trigonal TiSiO₄ (P-3m1) was studied in DFT (r2SCAN), where its volume equals 20.2 Å³ per atom.
tetragonal Sr₂MnVO₆ (P4/mmm) (constrained to the Ca₂MnVO₆ lattice) was studied in DFT (PBEsol), where its density of states within about 0.2 eV of the Fermi level equals 0.199 states/eV per atom, its spin polarisation near the Fermi level equals -24.68 % and its largest spin moment on one atom equals 2.683 μB.
tetragonal Pb₂ZrTiO₆ (P4mm) was studied in DFT (PBE) (remark: doubtful), where its lattice constant c equals 4.434 Å.
orthorhombic Ca₃La₃Sn₂ (Pmmm) was studied in PET-MAD-S 1.6 (machine-learned potential), where its lowest optical phonon at the zone centre (negative if imaginary) equals 36.35 cm⁻¹.
monoclinic V₃Co₃SnGeSi₂ (Pm) (constrained to the Mo₃Co₃SnGeSi₂ lattice) was studied in DFT-LDA, where its density of states within about 0.2 eV of the Fermi level equals 1.016 states/eV per atom and its largest spin moment on one atom equals 0.077 μB.
tetragonal Fe₆PtNi (P4/mmm) (uniaxially strained by -0.5% along [100]) was studied in DFT (PBEsol), where its volume equals 11.8 Å³ per atom.
Within PBEsol+SOC, hexagonal SrLiSn (P6₃/mmc) (+1% (0001) biaxial strain) (remark: doubtful) is found to have a density of states within about 0.4 eV of the Fermi level of 0.219 states/eV per atom.
monoclinic GeSn₂N₄ (Pm) was studied in PBE0@PBE, where its theoretical band gap equals 1.95 eV.
trigonal HfTaNbC₃ (P-3m1) (P-3m1 configuration, 33% heteroatomic pairs) was studied in DFT (PBE), where its volume equals 11.6 Å³ per atom.
orthorhombic CoPtGeSi (Pmm2) was studied in DFT (PBE), where its energy of formation equals -0.30 eV per atom.
Within DFT (PBE), rhombohedral Sc₅Al₂N₇ (R-3m) (uniaxially strained by -1% along [0001]) (remark: doubtful: the gap is so narrow that the bands may be inverted) is found to have a mean electron mass of 0.30 electron masses.
AlB2-type HfB₂ (P6/mmm) was studied in optB88-vdW, where its lowest optical phonon at the zone centre (negative if imaginary) equals 423.9 cm⁻¹.
monoclinic SnSi₅ (P2₁/m) (-1% (001) biaxial strain) was studied in DFT (PBEsol), where its volume equals 21.8 Å³ per atom.
Within MACE-MPA-0 (machine-learned potential), Mg2HgZn2O5 (R3m) is found to have a lowest optical phonon at the zone centre (negative if imaginary) of 23.63 cm⁻¹.
Within PET-OMat-S+D3(BJ) (machine-learned potential), rhombohedral ordered Sc₀.₆Al₀.₄N (R-3m) (+2.4% (0001) biaxial strain) is found to have an energy relative to the unstrained cell of 18.21 meV/atom and a mean in-plane stress, positive in tension of 11.60 GPa.
Within DFT (PBEsol), trigonal ordered Mg₀.₃₇₅Cd₀.₆₂₅ (P3m1) (uniaxially strained by +1.5% along [1-100]) is found to have a volume of 21.2 Å³ per atom.
Within LAK, SnSiGe2 (R3m) (remark: doubtful: the gap is so narrow that the bands may be crossed or inverted) is found to have a theoretical band gap of 0.13 eV.
Within SevenNet-l3i5 (machine-learned potential), monoclinic PdNiCuAg (Cm) is found to have a volume of 14.2 Å³ per atom.
Within DFT (PBEsol), ZrTa5C6 (P-3m1) is found to have a density of 13.17 g/cm³, a mean distance to the nearest neighbour of 2.228 Å, a lattice constant a of 3.166 Å, a lattice constant c of 15.52 Å and a mean distance from the Zr site to its 6 nearest neighbours of 2.305 Å.
ZrNi4Ag (F-43m) (on the lattice of ZrNi4Zn) was studied in DFT (PBEsol), where its density of states within about 0.2 eV of the Fermi level equals 0.626 states/eV per atom.
Within optB88-vdW, AuGaSe2 (P3m1) is found to have a volume of 26.6 Å³ per atom.
hexagonal LaNbInC (P6₃mc) was studied in SevenNet-0 (machine-learned potential), where its shear modulus (Hill average) equals 31.57 GPa, its Young's modulus (Hill average) equals 83.52 GPa, its elastic constant C11 equals 101.7 GPa, its elastic constant C12 equals 43.96 GPa, its elastic constant C13 equals 73.29 GPa and its elastic constant C33 equals 175.0 GPa.
trigonal GaAlNSb (P3m1) was studied in DFT (PBEsol) (remark: doubtful), where its density of states within about 0.2 eV of the Fermi level equals 0.288 states/eV per atom and its mean Fermi velocity equals 7.693 10⁵ m/s.
marcasite-type FeP₂ (+4.5% (001) biaxial strain) was studied in DFT (PBE) (remark: without LO-TO splitting), where its top optical phonon equals 414 cm⁻¹.
AuCu5I6 (P3m1) was studied in DFT-LDA, where its volume equals 26.9 Å³ per atom.
monoclinic Mo₂CoS₄ (C2/m) (-2.25% (010) biaxial strain) was studied in GFN1-xTB (tight binding), where its volume equals 15.6 Å³ per atom. Measurements on unstrained Mo2CoS4 (C2/m) find a volume of 15.82 Å³/atom (diffraction).
hexagonal AlCu (P-6m2) (uniaxially strained by +2% along [1-100]) was studied in DFT-LDA (remark: doubtful), where its uniaxial stress, positive in tension equals 2.430 GPa.
Al was studied in RPBE, where its bulk modulus equals 76 GPa. In experiments on it, the bulk modulus is 75 GPa (pure, soft).
Within DFT (PBEsol), monoclinic TiVO₄ (Pc) is found to have a shortest distance from Ti to its first shell of neighbours of 1.857 Å and a longest distance from Ti to its first shell of neighbours of 2.110 Å.
Within DFT (PBEsol), tetragonal Sr₂HfSnO₆ (I4/m) (-1.5% (001) biaxial strain) is found to have a lattice constant a of 5.613 Å, a lattice constant c of 8.299 Å, a density of 7.221 g/cm³, a mean distance to the nearest neighbour of 2.150 Å, a shortest distance from Hf to its first shell of neighbours of 2.038 Å and a longest distance from Hf to its first shell of neighbours of 2.068 Å.
Within DFT (PBE), tetragonal Sc₆CdB₂Sb (P4/mmm) (uniaxially strained by +1.2% along [001]) is found to have a density of states within about 0.2 eV of the Fermi level of 0.703 states/eV per atom.
cubic LuCu₂Li (Fm-3m) (constrained to the LuCu₂In lattice) was studied in vdW-DF-cx (remark: without LO-TO splitting), where its top optical phonon equals 342 cm⁻¹.